{"compound": "HfAl2PbO6", "space_group": "No. 123", "method": "WC", "calculated bandgap energy [eV]": 2.15}
{"compound": "Ca3Ti2VO9", "space_group": "Cmcm", "method": "PBE+U", "average volume per atom [Å³/atom]": 11.8}
{"compound": "Ni2Co2RuSi10", "space_group": "No. 166", "system": "+2% (0001) biaxial strain, out-of-plane dimension fixed", "method": "PBE", "average distance from each atom to its closest neighbor [Å]": 2.341, "shortest bond length from Ni to its first coordination sphere [Å]": 2.356, "longest center-to-vertex distance in the Ni coordination polyhedron [Å]": 2.436}
{"compound": "hafnium zirconate (HfZrO4)", "space_group": "No. 115", "system": "-3% (001) biaxial strain", "method": "HSE06@PBE", "calculated bandgap energy [eV]": 6.26}
{"compound": "AgPtMnGe", "space_group": "No. 216", "system": "using the MnCoAgGe cell parameters", "method": "PBE", "density of states within about 0.2 eV of the Fermi energy [states/eV per atom]": 0.326, "average electron speed at the Fermi level [10⁵ m/s]": 5.653, "near-EF spin polarization [%]": 28.99, "highest spin moment of any atom [μ_B]": 3.869}
{"compound": "wurtzite aluminium arsenide", "method": "LDA", "elastic modulus C33 [GPa]": 154.9, "elastic modulus C44 [GPa]": 34.00, "νH": 0.265, "empirically estimated Vickers hardness [GPa]": 6.276, "polycrystalline longitudinal elastic wave velocity vl [km s⁻¹]": 5.853, "polycrystalline transverse sound velocity [km s⁻¹]": 3.311, "observed": "AlAs (F-43m): Knoop hardness 5 GPa, longitudinal speed of sound 5.7 km/s (approximate, derived from GaAs/AlAs superlattice line frequencies with elastic model, along growth axis, Raman folded acoustic phonons); AlAs (zincblende, F-43m): Poisson's ratio 0.26"}
{"compound": "NaSbSeTe", "system": "2D slab", "method": "HSEsol", "calculated direct band gap [eV]": 0.481}
{"compound": "SnGeSeTe", "space_group": "No. 6", "method": "GW (G0W0@PBE)", "calculated direct band gap [eV]": 0.824}
{"compound": "Sn3PtS8", "space_group": "R-3m", "system": "+1.6% biaxial strain in the (0001) plane, other dimensions held", "method": "PET-OMAD-S (machine-learned potential)", "remark": "without LO-TO splitting", "top zone-centre optical mode [cm-1]": 327}
{"compound": "CoPd3GeSi3", "space_group": "Pm", "system": "at 2 GPa", "method": "PBE", "unit cell dimension a [Å]": 5.594, "unit cell dimension b [Å]": 3.364, "c [Å]": 6.123, "ρ_calc [g/cc]": 7.712, "average distance from each atom to its closest neighbor [Å]": 2.394, "shortest bond length from Co to its first coordination sphere [Å]": 2.312}
{"compound": "ZnLi3", "space_group": "No. 225", "method": "PBEsol", "ρ_calc [g/cc]": 2.222, "average distance from each atom to its closest neighbor [Å]": 2.755, "unit cell dimension a [Å]": 6.363, "mean Zn-site bond distance (CN = 8) [Å]": 2.755}
{"compound": "CrPtBa3O6", "space_group": "No. 15", "method": "PBE+U", "formation enthalpy [eV/atom]": -2.39}
{"compound": "LaAs3O8", "space_group": "No. 8", "system": "at 3 gigapascals", "method": "LDA", "average volume per atom [Å³/atom]": 11.0}
{"compound": "In3AsSb2", "space_group": "Imm2", "method": "revPBE", "formation enthalpy [eV/atom]": -0.18}
{"compound": "Ni2SrSb2", "space_group": "No. 115", "method": "MACE-MPA-0 (machine-learned potential)", "remark": "without LO-TO splitting", "top zone-centre optical mode [cm-1]": 180}
{"compound": "W6TaTi", "space_group": "No. 47", "method": "WC", "calculated bandgap energy [eV]": 0.00}
{"compound": "corundum divanadium trioxide", "space_group": "No. 167", "system": "[11-20]–[1-100] shear strain: +4.5%", "method": "PBEsol", "average distance from each atom to its closest neighbor [Å]": 1.941, "shortest bond length from V to its first coordination sphere [Å]": 1.938, "longest center-to-vertex distance in the V coordination polyhedron [Å]": 2.022}
{"compound": "sodium metaantimonate (NaSbO3)", "space_group": "No. 161", "method": "LDA", "average volume per atom [Å³/atom]": 11.2, "observed": "NaSbO3 (R-3): volume 12.92 Å³/atom (diffraction)"}
{"compound": "SnCdLi2S4", "space_group": "No. 31", "system": "+1.5% (010) biaxial strain", "method": "r2SCAN", "longest center-to-vertex distance in the Li coordination polyhedron [Å]": 2.463, "lattice strain perpendicular to the (010) planes [%]": -1.491}
{"compound": "IrCo", "space_group": "R-3m", "system": "+1% biaxial strain in the (0001) plane, other dimensions held", "method": "PBEsol", "net magnetization [μB/atom]": 0.00}
{"compound": "PbSrSn2O6", "space_group": "I-42m", "method": "PBE+D3", "CBM effective mass [m_e]": 0.43}
{"compound": "HfSnO4", "space_group": "No. 65", "system": "using the SnGeO4 cell parameters", "method": "WC", "calculated bandgap energy [eV]": 3.00}
{"compound": "potassium tetrathioantimonate (K3SbS4)", "space_group": "No. 36", "system": "-1% (001) biaxial strain", "method": "PBE", "mh* (harmonic average over directions) [m_e]": 1.496, "energy relative to the unstrained structure [meV per atom]": 0.751, "average in-plane normal stress (+ tensile, − compressive) [GPa]": -0.345}
{"compound": "fluorite-type titanium(II) hydride", "system": "-2.25% (110) biaxial strain", "method": "PBEsol", "remark": "doubtful", "average electron speed at the Fermi level [10⁵ m/s]": 2.052}